Computed values

Within the Hubbard-I limit (on PBEsol, with multiplets scaled to measurement), trigonal Cs₂PrTe₂I [P3̄m1, No. 164] is found to have a valence state of the f-block ion (Hubbard-I limit) of 3 and an energy cost of promoting an electron from the occupied bands into the f states within Hubbard-I of 2.9 eV.